Computed values

Calculations on the chromium mercury nitride Cr$_{2}$HgN (No. 59) with hybrid DFT (HSE06) yield an average DOS within approximately ±0.2 eV of the Fermi level of 0.192 states/eV per atom, a DOS spin polarization near E$_{F}$ of 12.70 % and a maximum atom-resolved spin moment of 2.850 μ_B.
With DFT (PBEsol), we obtain for the titanium germanide Ti$_{5}$Ge (No. 189) an average DOS within approximately ±0.2 eV of the Fermi level of 1.170 states/eV per atom.
Calculations on the lanthanum aluminum hafnium oxide LaAlHfO$_{5}$ (No. 15) with AM05 yield a calculated lowest direct band-gap energy E$_{dir}$ of 3.760 eV.
With hybrid DFT (HSE06), we obtain for the Pt-Cu-Al compound Pt$_{2}$Cu$_{4}$Al (No. 160) (remark: doubtful: it includes the strain energy of another functional's geometry) an E$_{form}$ of -0.19 eV atom⁻¹.
Calculations on RuN$_{3}$O$_{3}$Br (No. 186) with HSE06+D3 yield a crystal density of 2.936 g/cm3, an avg. NN distance r$_{NN}$ of 1.404 Å, an a-axis lattice constant of 7.354 Å, a c-axis lattice parameter of 6.546 Å and a Ru-site bond length averaged over the 3 nearest neighbours of 1.787 Å.
Calculations on cubic BaNbO$_{3}$ (-0.5% (111) biaxial strain) with hybrid DFT (HSE06) yield a calculated E$_{gap}$ of 0.00 eV.
Calculations on HfZrMo4O16 (C2/m) (+3% uniaxial strain along [100], other dimensions held) with DFT (PBEsol) (remark: doubtful) yield a hole effective mass m$_{h}$* harmonically averaged over directions of 2.955 m₀.
With hybrid DFT (HSE06), we obtain for the Hf-Ti-Ir-Cu compound Hf$_{2}$Ti$_{2}$IrCu (No. 123) an E$_{form}$ of -0.45 eV atom⁻¹.
With PET-OMat-S (machine-learned potential), we obtain for Co3AlNi4 (P2/m) (remark: without LO-TO splitting) a highest-frequency Γ mode without LO–TO splitting of 350 1/cm.
With SevenNet-l3i5 (machine-learned potential), we obtain for the Pd-Cu-Sn compound PdCu$_{5}$Sn$_{2}$ (No. 25) (remark: without LO-TO splitting) a highest-frequency Γ mode without LO–TO splitting of 204 1/cm.
Calculations on the barium lanthanum manganese oxide BaLaMnO$_{4}$ (No. 107) with PET-OMat-S (machine-learned potential) (remark: without LO-TO splitting) yield a highest-frequency Γ mode without LO–TO splitting of 582 1/cm.
With DFT (PBEsol), we obtain for the lithium scandium bismuth oxide LiSc$_{2}$BiO$_{6}$ (No. 146) (R3 atomic arrangement with 100% mixed pairs) an atomic volume of 12.0 Å3/atom.
Calculations on the titanium niobium nitride Ti$_{2}$NbN$_{3}$ (No. 71) (-3% (010) biaxial strain) with DFT (r2SCAN) yield an atomic volume of 9.5 Å3/atom.
With LDA+U, we obtain for SrBiFeNbO$_{6}$ (No. 146) a maximum atom-resolved spin moment of 3.633 μ_B.
With r2SCAN+D3(BJ), we obtain for C10Br8N2 (P21/c) (remark: doubtful) an electron band mass of 2.61 m₀.
Calculations on Ge$_{2}$Bi$_{2}$S$_{5}$ (No. 156) (P3m1 atomic arrangement with 21% mixed pairs) with DFT (LDA) (remark: doubtful: it includes the strain energy of another functional's geometry) yield an E$_{rel}$ (reference: P$\bar{3}$m1 ordering, 29% unlike pairs) of 46.59 meV atom⁻¹.
With LAK, we obtain for CSi$_{5}$ (No. 156) (remark: doubtful: it includes the strain energy of another functional's geometry) an E$_{form}$ of 0.29 eV atom⁻¹.
With DFT (r2SCAN), we obtain for the Ta-Mo-Fe compound TaMoFe$_{4}$ (No. 164) an average DOS within approximately ±0.4 eV of the Fermi level of 0.988 states/eV per atom, a DOS spin polarization near E$_{F}$ of -2.03 % and a maximum atom-resolved spin moment of 2.340 μ_B.
Calculations on the calcium iron nitride CaFeN$_{3}$ (No. 63) with PET-OMat-S (machine-learned potential) yield a bulk elastic modulus of 98 GPa.
With MS-PBEl, we obtain for HfO2 (Pbcn) (+1.5% uniaxial strain along [001]) a hole effective mass m$_{h}$* harmonically averaged over directions of 3.137 m₀, a strain energy per atom of 1.820 meV atom⁻¹ and a σ (uniaxial, tension positive) of 3.394 GPa.
Calculations on the Ca-Ti-Ir-Al compound CaTiIrAl (No. 216) with hybrid DFT (HSE06) yield a crystal density of 7.657 g/cm3, an avg. NN distance r$_{NN}$ of 2.786 Å, an a-axis lattice constant of 6.435 Å and a Ca-site bond length averaged over the 8 nearest neighbours of 2.786 Å.
With r2SCAN+SOC, we obtain for the cadmium mercury sulfide CdHgS$_{2}$ (No. 33) (+1.5% biaxial strain in (001), no Poisson relaxation) a hole effective mass m$_{h}$* harmonically averaged over directions of 0.309 m₀.
Calculations on Ba$_{2}$GeSe$_{4}$ (No. 11) with DFT (PBEsol) yield a calculated E$_{gap}$ of 1.26 eV.
Calculations on the Mn-Co-Al-Cd compound MnCo$_{4}$Al$_{2}$Cd (No. 47) with DFT (PBEsol) yield a polycrystalline longitudinal elastic wave velocity v$_{l}$ of 6.214 km s⁻¹, a transverse elastic wave velocity in the polycrystal of 3.381 km s⁻¹ and an elastic Debye temperature θ$_{D}$ of 490.9 K.
Calculations on the magnesium tin zinc oxide Mg$_{3}$SnZn$_{3}$O$_{7}$ (No. 160) with SevenNet-0 (machine-learned potential) yield a lowest ω$_{opt}$(Γ) (< 0 if imaginary) of 16.34 1/cm.
With DFT (PBEsol), we obtain for RuPdGe$_{2}$Si$_{2}$ (No. 166) an average DOS within approximately ±0.2 eV of the Fermi level of 0.419 states/eV per atom.
Calculations on Ba2HfNbSe6 (P4/mmm) with DFT (PBEsol) yield an E$_{form}$ of -1.38 eV atom⁻¹.
Calculations on the Fe-Sn compound Fe$_{3}$Sn (No. 194) (uniaxial strain ε = +0.5% along [1$\bar{1}$00]) with HISS yield an average DOS within approximately ±0.2 eV of the Fermi level of 0.265 states/eV per atom and a DOS spin polarization near E$_{F}$ of -16.73 %.
With hybrid DFT (HSE06), we obtain for the cadmium zirconium nitride CdZrN$_{2}$ (No. 141) (uniaxially strained by +1.5% along [001], zero transverse strain) an avg. NN distance r$_{NN}$ of 2.236 Å, a distance from nitrogen to the closest atom in its first coordination shell of 2.217 Å and a longest N bond length in the first coordination shell of 2.293 Å.
Measurements on unstrained Cr3C2 (Pnma) find a volume of 8.98 Å³/atom (diffraction). Calculations on Cr$_{3}$C$_{2}$ (chrome carbide) (No. 63) (+2% (001) biaxial strain) with hybrid DFT (HSE06) yield an atomic volume of 8.8 Å3/atom.
With DFT (PBEsol), we obtain for CaTiSiGeO$_{7}$ (No. 1) a calculated E$_{gap}$ of 3.19 eV.
With hybrid DFT (HSE06), we obtain for the magnesium manganese chloride MgMn$_{2}$Cl$_{6}$ (No. 12) (remark: not the ground state) a calculated E$_{gap}$ of 4.65 eV.